Calculated properties

| Crystal | Space group | System | Method | Remark | Result | observed |
|---|---|---|---|---|---|---|
| α-Al2O3(10-11) surface | R-3c, #167 | O termination above Al, O and Al, from the bulk band edges | HSE06 | - | ionization energy 9.38 eV | - |
| Si2N2O | Cmc2_1, #36 | defect pair of O-site F and O-site F (F_O–F_O) | HSE06 | - | metastable double donor level (+1/+2) above E_v 3.98 eV; metastable double donor level (+1/+2) below E_c 2.62 eV; metastable donor level (0/+1) above E_v 2.61 eV; metastable donor level (0/+1) below E_c 4.00 eV; metastable acceptor level (-1/0) above E_v 5.01 eV; metastable acceptor level (-1/0) below E_c 1.60 eV | - |
| Cs3Bi2Br9 | P-3m1, #164 | Bi-site Pb (Pb_Bi) | r2SCAN+rVV10 with HSE06 band edges | - | acceptor level (-1/0) above E_v 1.20 eV; acceptor level (-1/0) below E_c 1.93 eV | - |
| Sr6CaHf(BO3)6 | R-3, #148 | B-site Be (Be_B), in the growth that favours it most | r2SCAN with HSE06 band edges | - | ΔE_f(q = +1) with the Fermi energy at the VBM 1.03 eV; ΔE_f(q = 0) with the Fermi energy at the VBM 2.33 eV; ΔE_f(q = -1) with the Fermi energy at the VBM 3.76 eV | - |
| Rb4Th2(P2Se6)3 | P-1 | interstitial H | HSE06 | - | transition level (-1/+1) above E_v 1.39 eV; transition level (-1/+1) below E_c 0.94 eV | - |
| Cu3TaTe3Se | R3m | (0001) surface, ending in 3 Cu over Se, from the bulk band edges | HSE06 | - | ionization energy 6.03 eV | - |
| LaGaBi2 | P6/mmm | neutral La vacancy, La-rich | r2SCAN+rVV10 | - | formation energy 4.95 eV | - |
| BaCu6Ge2S8 | Pbcm | F on S's site, site 4d at 0.42 0.77 0.25, in the growth that favours it most | r2SCAN with HSE06 band edges | - | ΔE_f(q = +1) with the Fermi energy at the VBM 0.40 eV; ΔE_f(q = 0) with the Fermi energy at the VBM 2.10 eV; ΔE_f(q = -1) with the Fermi energy at the VBM 2.61 eV | - |
| cubic Laves phase GdIr2 | - | - | r2SCAN | - | formation energy -0.83 eV/atom | formation enthalpy -210 kJ/mol (powder, direct synthesis calorimetry) |
| monoclinic HfO2 | P2_1/c, #14 | defect pair of Hf-site Sr and Hf-site Si (Sr_Hf–Si_Hf) | HSE06 | some electrons of Si_Hf–Sr_Hf(-4) may be the host's own | metastable transition level (-4/-3) above E_v 5.40 eV; metastable transition level (-4/-3) below E_c 0.28 eV | - |
| marcasite FeS2 | Pnnm | O on S's site | r2SCAN with HSE06 band edges | - | unpaired-spin count for q = +1 1; unpaired-spin count for q = 0 0.00; unpaired-spin count for q = -1 1; unpaired-spin count for q = -2 0.00 | - |
| orthorhombic Zr3N4(0 0 1) surface | - | N termination above N, Zr and Zr | r2SCAN | - | perpendicular relaxation of the outermost nitrogen atoms away from the slab's central plane -0.09 Å | - |
| MgBeS2 | I-42d, #122 | Be-site Li (Li_Be) | r2SCAN with HSE06 band edges | further charges may be stable | unpaired-spin count for q = 0 1; unpaired-spin count for q = -1 0.00 | - |
| 2H-WSe2 | - | W-site La (La_W) | DD-RSH-CAM | further charges may be stable | emission bandwidth at 300 K for electron capture by a center of charge 0 0.18 eV | - |
| BiGaTe | Cm, #8 | hole self-trapping | r2SCAN+rVV10 | no self-trapped carrier was found | self-trapping energy E_ST 0.00 eV | - |
| Pb0.867Ag0.133Se | Fm-3m, #225 | random solid solution | r2SCAN+rVV10 | - | volume 27.7 Å³ per atom | - |